DFT results

compound, symmetry, case, functional, remark, result, lab value
SiC, Ama2, -, DFT-PBEsol, -, average volume per atom 11.1 A^3/atom, SiC (R3m): volume 10.35 Å³/atom (diffraction)
MgTiO3, P4mm, -, MACE-MPA-0 (machine-learned potential), -, lowest optical phonon frequency at Γ (imaginary shown as negative) 114.0 cm-1, -
Hf3NbFe8, P3m1, -, SCAN, doubtful: it includes the strain energy of another functional's geometry, formation energy from the elements -0.23 eV atom⁻¹, -
rock salt LiCl, -, +1.6% biaxial strain parallel to (110), HSE06@PBE, -, calculated smallest direct gap 7.657 eV, unstrained LiCl (Fm-3m): optical gap 8.6 eV (lowest absorption peak)
ZrGe5N8, R-3m, -, PET-OMat-S+D3(BJ) (machine-learned potential), -, formation energy from the elements -0.28 eV atom⁻¹, -
ScGe2SbS5, -, "two-dimensional structure, in-plane strain: -1%, biaxial", DFT-HSE06, -, calculated E_gap 1.18 eV, -
Cs2TeBrF6, Fm-3m, -, PET-MAD-S 1.6 (machine-learned potential), -, elastic stiffness c11 25.93 GPa; elastic stiffness c12 10.20 GPa; elastic stiffness c44 -0.54 GPa, -
PbHfO2S, P4/mmm, at 3 gigapascals, DFT (LDA), -, change in cell volume -2.121 %, -